HSE06 hybrid DFT gives tetragonal Bi2ThO4Te in P4/mmm a formation energy per atom of -2.00 eV per atom.
r2SCAN with independent particles and HSE06's gap, where absorption reaches 1 per μm gives trigonal Ca14Ac7P6NI28 in P3 (gap: HSE06, wavelength: 589, thickness: 500) (remark: by direct transitions alone, 0.06 eV above the indirect gap) an absorption onset (α = 1 μm⁻¹) of 2.96 eV.
HSEsol predicts that rhombohedral KPaP2 in R-3m has a calculated minimum direct energy gap of 2.13 eV, a calculated energy gap including spin-orbit interaction of 1.98 eV, a theoretical density of 5.14 g cm⁻³ and an energy above the convex hull of competing phases of -5 meV per atom.
DFT-LDA gives the (051) surface of Zr5In7Ga5Sn3 in F222 a surface energy σ of 1.20 J/m^2.
HSE06 hybrid DFT gives tetragonal CaNdAlO4 in P4/nmm (remark: without spin-orbit coupling) a N_v*K* (electrons, HSE06) of 1.2, a smallest principal electron effective mass (HSE06) of 0.54 mₑ, a HSE06 electron effective mass along the heaviest direction of 2.43 mₑ, a min[E_CB2(k) − E_CB1(k)] for k near the CBM (HSE06) of 1.03 eV, an assured electron complexity factor (HSE06) of 1.2 and an assured HSE06 electron DOS effective mass of 0.80 mₑ.
HSE06 hybrid DFT gives GeO2 in Pbcn a calculated minimum direct energy gap of 4.13 eV and a calculated energy gap including spin-orbit interaction of 4.10 eV. In experiments on GeO2 (rutile, P42/mnm), the band gap is 4.68 eV and the band gap is 4.68 eV (10 K, optical absorption).
r2SCAN meta-GGA gives SrSc4Ru3Sb in P4/nmm a formation energy per atom of -0.78 eV per atom.
HSE06 hybrid DFT gives rhombohedral Bi3InO6 in R-3 a calculated energy band gap of 3.31 eV.
r2SCAN meta-GGA predicts that the (001) surface plane of tetragonal MgGeN2 (magnesium germanium nitride) in I-42d (remark: may be polar) has a surface energy σ of 2.61 J/m^2.
r2SCAN+D4 predicts that B3C26N3 in R3m has a magnetic moment per atom of 0.00 μ_B/atom.
r2SCAN meta-GGA predicts that a monoclinic AgAuSe(10-1) slab in C2/m has a surface energy σ of 0.33 J/m^2.
r2SCAN meta-GGA predicts that hexagonal CuSc3SiS7 in P63 has a magnetic moment per atom of 0.00 μ_B/atom.